Q: What does r²SCAN give for Cs2Ce(PO4)2 (P-3)?
A: The ΔEf is -2.78 eV per atom.

Task: estimate the r²SCAN result for SrCaZn2Pb2 (P3m1).
Answer: ΔEf -0.50 eV per atom

Q: What does r²SCAN give for LiAl3Sb2Te2 (F-43m)?
A: The ΔEf is -0.45 eV per atom.

Q: What does r²SCAN give for ZnCrO4 (Cmcm)?
A: The ΔEf is -1.77 eV per atom.

Q: What does r2SCAN+rVV10 give for Na2CuBe3P3 (Cmcm)?
A: The ΔEf is -0.41 eV per atom.

Q: What does GGA-PBE give for Lu2VRe2Si4 (P21/c)?
A: The ΔEf is -0.62 eV per atom.

Task: estimate the GGA-PBE result for Li7AlSi2 (P21/m).
Answer: ΔEf -0.25 eV per atom

Task: estimate the GGA-PBE result for Lu2NiIr3 (R-3m).
Answer: ΔEf -0.75 eV per atom

Q: What does GGA-PBE give for IrTe (P63/mmc)?
A: The ΔEf is 0.10 eV per atom.

Q: What does GGA-PBE give for α-CsPbI3 (Pm-3m)?
A: The ΔEf is -1.02 eV per atom.
Experiment gives CsPbI3 (Pnma) a formation enthalpy of -538.9 kJ/mol (solution calorimetry in DMSO).

Task: estimate the r2SCAN+rVV10 result for Cs4Tc6S13 (C2/c).
Answer: ΔEf -0.99 eV per atom

Task: estimate the r²SCAN result for La2Cr3O12 (C222).
Answer: ΔEf -2.45 eV per atom

Task: estimate the GGA-PBE result for YAuSi (P63/mmc).
Answer: ΔEf -0.85 eV per atom

Task: estimate the r²SCAN result for Cs2CdPdCl6 (Fm-3m).
Answer: ΔEf -1.55 eV per atom

Q: What does r2SCAN+U give for CoSb2O6 (P-31m)?
A: The ΔEf is -1.55 eV per atom.

Q: What does HSEsol give for tetragonal CsAuCl3 perovskite (I4/mmm)?
A: The ΔEf is -1.15 eV per atom.

Q: What does vdW-DF-cx give for AgBiP2Se6 (R3)?
A: The ΔEf is -0.15 eV per atom.

Task: estimate the GGA-PBE result for YCo3Si2 (P6/mmm).
Answer: ΔEf -0.71 eV per atom

Task: estimate the r2SCAN+rVV10 result for RbF (Amm2).
Answer: ΔEf -2.88 eV per atom
In the lab, RbF (Fm-3m) shows a formation enthalpy of -549.3 kJ/mol (298 K).

Q: What does r2SCAN+rVV10 give for Rb4V2O7 (C2/m)?
A: The ΔEf is -2.50 eV per atom.

Q: What does r2SCAN+rVV10 give for Na3LaBr6 (C2)?
A: The ΔEf is -1.94 eV per atom.

Q: What does GGA-PBE give for Sc6NiSbTe (P-6)?
A: The ΔEf is -0.66 eV per atom.

Q: What does GGA-PBE give for Cr2ZrTe4 (C2/m)?
A: The ΔEf is -0.40 eV per atom.

Q: What does r²SCAN give for LaEuScO4 (I4mm)?
A: The ΔEf is -3.53 eV per atom.

Q: What does r2SCAN+U give for TlCoF4 (P4/nmm)?
A: The ΔEf is -2.12 eV per atom.

Q: What does GGA-PBE give for AgVO3 (C2/m) (no spin)?
A: The ΔEf is -1.67 eV per atom.

Q: What does GGA-PBE give for Ta2CoB2 (P4/mbm)?
A: The ΔEf is -0.66 eV per atom.

Q: What does GGA-PBE give for ThAl2C (P63/mmc)?
A: The ΔEf is -0.19 eV per atom.

Q: What does r²SCAN give for Hf2ZrNi9 (R-3m)?
A: The ΔEf is -0.48 eV per atom.

Q: What does r²SCAN give for ScNiSn (P63/mmc)?
A: The ΔEf is -0.59 eV per atom.

Q: What does r²SCAN give for Ba2FeWO6 (Fm-3m)?
A: The ΔEf is -2.66 eV per atom.

Q: What does HSEsol give for KPbBr3 (Cmcm)?
A: The ΔEf is -1.32 eV per atom.